Simulation summary

PET-OMAD-S (machine-learned potential) predicts that MgYGaO4 (space group Imma) (remark: without LO-TO splitting) has an ω_max(Γ) of 666 cm-1.
DFT-r2SCAN gives LiCa2SbO (space group P4/mmm) a cell volume per atom of 19.9 Å³ per atom.
optB88-vdW predicts that Pb3SrO4 (space group Cmmm) has a B0 of 96 GPa.
GW (G0W0 from HSE06) gives delafossite silver aluminum oxide (space group R-3m) (biaxially strained by +1.5% in the (10-10) plane) a calculated Eg^dir of 4.402 eV.
DFT-PBEsol predicts that Pr2Co3CuB4 (space group C222) has a cell length a of 4.943 Å, a unit cell dimension b of 9.927 Å, a lattice constant c of 4.949 Å, a calculated density of 7.733 g cm⁻³ and a mean NN distance of 2.151 Å.
In experiments on InBF4 (Pnma), the volume is 16.09 Å³/atom (diffraction). DFT-PBEsol predicts that indium(I) tetrafluoroborate (space group I-42m) has a cell volume per atom of 17.2 Å³ per atom.
DFT-r2SCAN predicts that MgCd3HgSe5 (space group R3m) has a cell volume per atom of 28.5 Å³ per atom.
In the lab, Ti (hexagonal) shows a band gap of 0 eV (a metal, no gap). DFT-PBEsol gives titanium (space group Fddd) a calculated band gap of 0.00 eV.
GFN1-xTB (tight binding) predicts that Ag7Si (space group Fm-3m) has a minimum optical phonon frequency ω_min at the Γ point (imaginary modes negative) of -36.70 cm-1.
DFT (LDA) gives MgLa2SiO6 (space group I4/m) (remark: doubtful: it includes the strain energy of another functional's geometry) a formation energy per atom of -3.62 eV per atom.
WC gives CaZn3Ga (space group I4mm) (on the lattice of SrZn3Ga) a mean density of states in a window of roughly ±0.2 eV centred on EF of 0.404 states/eV per atom.
vdW-DF3-opt2 gives BaBi5 (space group C2/m) a mean density of states in a window of roughly ±0.4 eV centred on EF of 0.548 states/eV per atom.
DFT-PBEsol predicts that ZrTaZn (space group Imma) (on the lattice of ZrTaAl) has a mean density of states in a window of roughly ±0.2 eV centred on EF of 1.065 states/eV per atom, an orientationally averaged unscreened plasma frequency of 3.037 eV and a bulk resistivity × MFP, directional mean of 15.49 10⁻¹⁶ Ω m².
DFT (LDA) gives CaTiZnGa (space group F-43m) (fixed CaScZnGa cell) a mean density of states in a window of roughly ±0.2 eV centred on EF of 1.093 states/eV per atom, a Fermi-surface average of vF of 2.172 10⁵ m/s, a spin polarization P close to the Fermi level of 10.56 % and a maximum atom-resolved spin moment of 0.308 μB.
MACE-MPA-0 (machine-learned potential) gives Ti3Pb (space group Cmcm) a formation energy per atom of -0.07 eV per atom.
mBEEF predicts that CaLaAg2 (space group Fm-3m) has a cell volume per atom of 26.7 Å³ per atom.